Relaxed structures from a DFT study of interstitial F in BaTiO3 (P4mm)

They can include metastable forms and reference structures, such as a clean host or a free molecule. Learned potentials proposed many of the starting structures, and made any amorphous part.

A periodic cell (Ba12FO36Ti12, charge +3), relaxed in HSE06 with forces of up to 0.15 eV/Å left:
61
Lattice="-3.972 -7.944 -4.1134 3.972 -7.944 4.1134 -7.944 3.972 4.1134" pbc="T T T"
Ba -3.917 -7.891 -4.039
Ti -5.815 -5.868 -2.114
O -1.966 -11.992 -1.972
O -4.022 -9.962 -1.954
O -5.947 -8.015 -1.95
O -1.971 -7.964 -1.976
O -7.95 -5.958 -1.966
O -3.967 -5.964 -1.982
O -1.974 -3.958 -1.893
Ba -3.917 -11.922 -0.003
Ba -7.93 -7.955 0.033
Ba -3.882 -7.957 -0.034
O -5.921 -5.98 0.033
Ba -7.918 -3.945 0.02
O -5.921 -9.951 0.142
Ba -0.124 -7.809 0.074
Ba -3.948 -3.993 0.076
Ba 0.022 -3.969 0.091
O -1.946 -13.915 0.165
O -1.935 -9.941 0.156
O -9.928 -5.952 0.155
O -2.005 -5.945 0.243
O -2.006 -2.005 0.176
O -5.922 -2.101 0.317
Ti -5.849 -6.149 1.811
Ti -2.032 -9.908 1.944
Ti -5.977 -9.998 1.986
O -7.968 -6.002 2.037
Ti -9.803 -5.895 1.958
Ti -1.971 -5.886 2.035
Ti -9.827 -1.899 1.973
O -1.943 -11.944 2.135
O -3.915 -9.958 2.129
O -7.871 -9.947 2.136
O -5.926 -7.948 2.107
O -4.015 -5.991 2.145
O -5.987 -3.962 2.062
Ti -5.855 -1.867 2.122
Ti -1.889 -1.896 2.148
O -5.938 -11.899 2.163
O 0.042 -9.948 2.201
O -1.949 -8.027 2.188
O 2.021 -8.032 2.204
O 0.021 -5.99 2.176
O -1.997 -4.043 2.203
O -7.984 -1.956 2.206
O -3.997 -1.996 2.243
O -5.951 0.012 2.193
Ti 1.811 -9.877 2.449
O -6.28 -5.635 3.766
Ba -3.816 -8.072 4.108
Ba -7.933 -7.964 4.11
Ba 0.003 -7.881 4.195
Ba -3.897 -3.938 4.167
O -5.908 -9.885 4.274
O -5.951 -2.046 4.299
O -2.006 -5.964 4.357
O -5.478 -6.151 4.63
Ti -5.974 -1.943 6.135
Ti -1.801 -5.929 6.157
F -3.905 -5.954 6.452

A periodic cell (Ba12FO36Ti12, charge +3), relaxed in DD-RSH-CAM:
61
Lattice="-3.972 -7.944 -4.1134 3.972 -7.944 4.1134 -7.944 3.972 4.1134" pbc="T T T"
Ba -3.91 -7.881 -4.036
Ti -5.819 -5.865 -2.108
O -1.964 -8.001 -1.977
O -7.951 -5.951 -1.961
O -3.968 -5.964 -1.978
O -5.945 -8.019 -1.948
O -1.972 -3.969 -1.884
Ba -3.917 -11.92 -0.011
Ba -7.937 -7.954 0.023
Ba -3.879 -7.963 -0.045
O -5.919 -5.978 0.041
Ba -7.917 -3.928 0.026
O -5.923 -9.957 0.142
Ba -0.121 -7.816 0.068
O -9.923 -5.951 0.149
Ba -3.953 -3.989 0.079
Ba 0.025 -3.959 0.091
O -1.944 -13.912 0.182
O -1.93 -9.948 0.165
O -2.003 -5.951 0.244
O -2.01 -2.002 0.178
O -5.922 -2.073 0.323
Ti -5.859 -6.164 1.809
Ti -2.031 -9.909 1.943
Ti -9.8 -5.878 1.949
Ti -5.975 -9.99 1.972
O -7.962 -6.016 2.029
Ti -1.975 -5.889 2.025
Ti -9.83 -1.858 1.984
O -1.937 -11.942 2.141
O -7.86 -9.955 2.13
O -3.909 -9.959 2.125
O -5.922 -7.962 2.091
O -4.023 -6 2.139
O 2.007 -4.073 2.135
O -5.985 -3.978 2.081
Ti -1.896 -1.893 2.138
Ti -5.864 -1.847 2.106
O -5.932 -11.901 2.164
O 0.049 -9.947 2.208
O -1.95 -8.026 2.174
O 2.017 -8.044 2.215
O 0.022 -5.993 2.167
O -2.001 -4.054 2.195
O -7.985 -1.955 2.208
O -3.998 -1.995 2.235
O -0.057 -2.022 2.153
O -5.949 0.013 2.199
Ti 1.81 -9.86 2.458
O -6.282 -5.679 3.777
Ba -3.809 -8.063 4.098
Ba -7.945 -7.971 4.1
Ba -0.008 -7.864 4.199
Ba -3.891 -3.935 4.157
O -5.908 -9.875 4.296
O -5.953 -2.054 4.301
O -2.007 -5.96 4.371
O -5.475 -6.141 4.644
Ti -5.978 -1.94 6.124
Ti -1.801 -5.912 6.167
F -3.906 -5.949 6.458
